Calculated properties

anti-Ruddlesden-Popper Sr4Sb2O (space group I4/mmm) was studied in RPBE, where its Debye temperature from elastic wave velocities equals 254.6 K.

Within GFN1-xTB (tight binding), Ga$_2$AlP$_3$ (space group P3m1) (+1% equibiaxial strain in (0001)) (remark: without LO-TO splitting) is found to have a maximum zone-center phonon frequency (no LO-TO splitting) of 378 cm^-1.

Within PBEsol, Mn$_2$Ag$_3$Ni$_3$ (space group P-4m2) (remark: doubtful) is found to have a DOS within ~0.2 eV of E$_F$ of 0.334 states/eV per atom and a spin polarisation of the electronic states near the Fermi level of 16.20 %.

Within PBE, LaLuSc$_2$O$_6$ (space group P-3m1) (-0.5% equibiaxial strain in (0001)) is found to have a V/N of 14.3 Å^3/atom.

Within r2SCAN, ordered W$_{0.25}$Mo$_{0.75}$N (space group Fdd2) is found to have a calculated density of 10.91 g/cm3, a mean NN distance of 2.151 Å, an a of 9.903 Å, a unit-cell edge length b of 11.35 Å and a c lattice constant of 5.714 Å.

MnCo$_4$Ni$_3$ (space group P-4m2) was studied in SevenNet-l3i5 (machine-learned potential), where its V/N equals 11.1 Å^3/atom.

A 2D form of ordered Ge$_2$PBr$_{0.5}$Cl$_{0.5}$ (uniaxially strained in-plane by +1.5%, normal to a shortest lattice vector) was studied in r2SCAN (remark: doubtful), where its ionization energy equals 5.56 eV.

Within LDA+U, Ca$_3$MnO$_4$ (space group C2/m) (+0.5% equibiaxial strain in (010)) is found to have a V/N of 12.5 Å^3/atom.

Within HSE06@PBE, a sheet of BiSbS3 is found to have an electron affinity (EA) of 4.92 eV.

Within r2SCAN, Au3Sn (space group Fm-3m) is found to have a formation enthalpy of 0.03 eV per atom.

Within Stillinger-Weber (force field), ordered Cd$_{0.5}$Hg$_{0.5}$S$_{0.5}$Se$_{0.5}$ (space group Pmm2) is found to have a G$_{VRH}$ of 28.09 GPa, a Hill-averaged Young's modulus of 72.60 GPa, a Poisson's ratio (Voigt–Reuss–Hill average) of 0.292, a longitudinal wave velocity of the polycrystalline aggregate of 3.789 km/s, a speed of sound (shear waves, polycrystal) of 2.053 km/s and a Debye temperature from elastic wave velocities of 229.0 K.

Within PBE, Ni3N4 (space group Fd-3m) is found to have a DOS within ~0.4 eV of E$_F$ of 0.559 states/eV per atom.

ordered Hg$_{0.25}$Mg$_{0.75}$S$_{0.5}$Te$_{0.5}$ (space group P3m1) was studied in PET-OMat-S (machine-learned potential) (remark: without LO-TO splitting), where its maximum zone-center phonon frequency (no LO-TO splitting) equals 345 cm^-1.

Within r2SCAN, 4H-SiC (space group P63mc) is found to have a V/N of 10.3 Å^3/atom. As measured, SiC (27-layer polytype, R3m) has a volume of 10.34 Å³/atom (diffraction).

Ga$_2$NP (space group P-4m2) was studied in r²SCANh, where its calculated minimum direct band gap equals 0.358 eV.

ordered Hf$_{0.5}$Zr$_{0.5}$TaW (space group Pmma) was studied in PET-OMAD-S (machine-learned potential), where its G$_{VRH}$ equals 47.35 GPa and its Hill-averaged Young's modulus equals 130.2 GPa.